Simulation summary

Q: What does PET-MAD-S 1.6 (machine-learned potential) give for Mo1 W2 (No. 67)?
A: The atomic volume is 15.9 Å³ per atom.

Task: estimate the HSEsol result for Ge5 Si1 (No. 156).
Answer: computed largest energy gap near the Fermi level 0.565 eV and computed energy separation between the highest filled and lowest empty states 0.565 eV

Q: What does r2SCAN meta-GGA give for Be1 Cd4 Se2 Te3 (No. 8)?
A: The ΔH_f is -0.61 eV atom⁻¹.

Task: estimate the rev-vdW-DF2 result for a neutral Te-on-Sb antisite (site 1 of 4) in Sb2SeTe2 (P1) (30-atom cell).
Answer: computed energy separation between the highest filled and lowest empty states 0.000 eV

Q: What does r²SCAN+rVV10 give for a slab model of the (100) surface of O4 Ru1 W1 (~10 Å thick ({110} of the parent tetragonal lattice), outermost O replaced by S)?
A: The magnetic moment is 0.14 μ_B/atom.

Q: What does DFT (PBE) give for the Au1 Ni2 (100) surface (No. 12) (13.1 Å thick layer)?
A: The average nearest-neighbor distance is 2.543 Å, the film thickness (nucleus to nucleus) is 10.98 Å and the shortest interatomic distance is 2.475 Å.

Task: estimate the DFT (PBE) result for a substitutional As impurity at the N site (AsN) in B1 N1 S2 Ti4 (No. 164) (site fraction 1/4) (remark: doubtful: it includes the strain energy of another functional's geometry).
Answer: ΔE_sub 3.15 eV

Task: estimate the r2SCAN meta-GGA result for Hg substituting for Al in SrLaAlO4 (I4mm) (1 in 5).
Answer: cell length a 3.817 Å, c-axis length 12.77 Å, avg. dopant–NN distance (6 neighbors) 2.193 Å and volume change per atom 4.896 %

Q: What does DFT (PBEsol) give for Cu substituting for Co in Co3NiSi8 (Pm-3m) (1 in 6)?
A: The cell length a is 5.345 Å, the avg. dopant–NN distance (8 neighbors) is 2.380 Å and the volume change per atom is 1.286 %.

Experiment gives F3 Hg1 Rb1 (Pm-3m) a volume of 17.86 Å³/atom (diffraction).
Q: What does DFT (PBE) give for F3 Hg1 Rb1 (No. 221)?
A: The atomic volume is 19.8 Å³ per atom.

Q: What does DFT (PBEsol) give for the (010) surface of MgCd2Te3 (Imm2) (13.7 Å film)?
A: The ionisation energy is 5.54 eV.

Task: estimate the DFT-LDA result for a 2D sheet of ordered Hf₀.₅Zr₀.₅Se₂ (No. 11) (thickness of 2 layers) (remark: doubtful: the gap is so narrow that the bands may be inverted).
Answer: conduction-band effective mass 0.34 m0

Q: What does DFT (PBEsol) give for the (11-20) surface of NiAgIn3 (P3m1) (9.3 Å film)?
A: The computed band gap is 0.00 eV.

As measured, Cu (Fm-3m) has a volume of 11.83 Å³/atom (diffraction).
Q: What does DFT (PBEsol) give for fcc copper?
A: The atomic volume is 11.5 Å³ per atom.

Task: estimate the DFT (PBEsol) result for Na2TaNbO6 (R3).
Answer: conduction-band effective mass 0.65 m0

Q: What does DFT (PBE) give for a substitutional O impurity at the N site (ON) in Ca2 In1 N1 (No. 11) (site fraction 1/8)?
A: The cell length a is 3.498 Å, the b-axis lattice constant is 5.013 Å, the c-axis length is 10.24 Å, the avg. dopant–NN distance (6 neighbors) is 2.459 Å and the volume change per atom is -1.199 %.